Simulation summary

Task: estimate the PBEsol+D3(BJ) result for Ga3 S1 Se2 in P3m1 ((0001) biaxial strain, ε = -0.75%).
Answer: mean electron mass 0.42 m_e

Task: estimate the r2SCAN+rVV10 result for Mo3 Se2 Te6 Ti1 in P3m1 (lattice parameters set to ZrMo<sub>3</sub>Se<sub>2</sub>Te<sub>6</sub> values).
Answer: theoretical band gap 0.00 eV

Task: estimate the r2SCAN+D3(BJ) result for C22H12N2O2S in P-1 (at 4 GPa) (remark: doubtful: the cell isn't fully relaxed; without LO-TO splitting).
Answer: top optical phonon 3300 cm-1

Task: estimate the r²SCAN result for Gd3 O3 Sb1 in C2/m (remark: not the ground state).
Answer: volume 19.3 Å³/atom
Experimentally, it has a volume of 19.30 Å³/atom (293 K, diffraction).

Task: estimate the r2SCANh result for Ba1 Br1 S1 in Immm.
Answer: theoretical smallest direct gap 3.416 eV

Q: What does GGA-PBEsol give for Al1 Pt7 in Fm-3m?
A: The volume is 14.8 Å³/atom.

Task: estimate the r²SCAN result for Ge3 Y1 in Cmcm (at 2 gigapascals).
Answer: density of states within about 0.2 eV of the Fermi level 0.282 states/eV per atom

Task: estimate the GGA-PBEsol result for N3 Sr3 Ta1 in Cmcm.
Answer: mean electron mass 0.73 m_e

Task: estimate the BEEF-vdW result for Pd1 Pt5 Zn4 in P4/mmm.
Answer: energy of formation -0.45 eV/atom

Task: estimate the r²SCAN result for RhSbS in Pmn21 (on the lattice of RhAsS).
Answer: mean distance to the nearest neighbour 2.340 Å and mean distance from the Sb site to its 4 nearest neighbours 2.462 Å

Task: estimate the GGA-PBEsol result for WCr2PtN in P4/mmm.
Answer: volume 11.9 Å³/atom

Q: What does GGA-PBEsol give for Au4 Ca2 Ga1 Ge3 in P-4m2 (uniaxial strain ε = -0.5% along [001])?
A: The volume is 20.1 Å³/atom.

Task: estimate the PET-OMat-S+D3(BJ) (machine-learned potential) result for O1 Sr1 in P6<sub>3</sub>/mmc ((11-20) biaxial strain, ε = +1%).
Answer: energy relative to the unstrained cell 2.120 meV/atom and mean in-plane stress, positive in tension 1.945 GPa

Task: estimate the r²SCAN result for Al2 Ba3 O9 Ti1 in P-3m1.
Answer: energy of formation -3.01 eV/atom

Q: What does SOGGA give for Ag1 Au1 Co1 Sn2 in P3m1 (FM spin arrangement)?
A: The volume is 18.3 Å³/atom.

Q: What does GGA-PBEsol give for BaCaZrTiO6 in P4mm?
A: The volume is 13.4 Å³/atom.

Task: estimate the MS1 result for Ag2 Ba1 S2 Se1 Te1 Ti1 in P1.
Answer: volume 28.1 Å³/atom

Task: estimate the MACE-MPA-0 (machine-learned potential) result for Al4Ir3RhCo2 in Amm2.
Answer: lowest optical phonon at the zone centre (negative if imaginary) 69.39 cm⁻¹

Q: What does GGA-PBEsol give for Ta3 W5 in R32?
A: The volume is 16.6 Å³/atom.

Q: What does r²SCAN give for Pb1 Se3 Sn1 Zn1 in I4mm?
A: The lattice constant a is 4.249 Å, the lattice constant c is 17.45 Å, the density is 6.622 g/cm³ and the mean distance to the nearest neighbour is 2.594 Å.

Q: What does r²SCAN give for Au1 Pt3 in Cmmm?
A: The lattice constant a is 5.624 Å, the lattice constant b is 8.019 Å, the lattice constant c is 2.807 Å, the density is 20.52 g/cm³ and the mean distance to the nearest neighbour is 2.807 Å.

Q: What does r²SCAN give for Ti3FeO6 in Cmc21?
A: The density is 5.048 g/cm³, the mean distance to the nearest neighbour is 1.996 Å, the lattice constant a is 7.888 Å, the lattice constant b is 9.760 Å, the lattice constant c is 5.050 Å and the mean distance from the Ti site to its 7 nearest neighbours is 2.083 Å.

Task: estimate the PBEsol+DMFT result for Mg1 Ni5 Sn1 in P4/mmm.
Answer: largest lasting moment of a d shell in the paramagnet 0.180 μB, largest instantaneous moment of a d shell 0.966 μB and mass enhancement of the quasiparticles 1.700

Q: What does DFT-LDA give for KInAs in C2/m?
A: The theoretical band gap is 0.27 eV.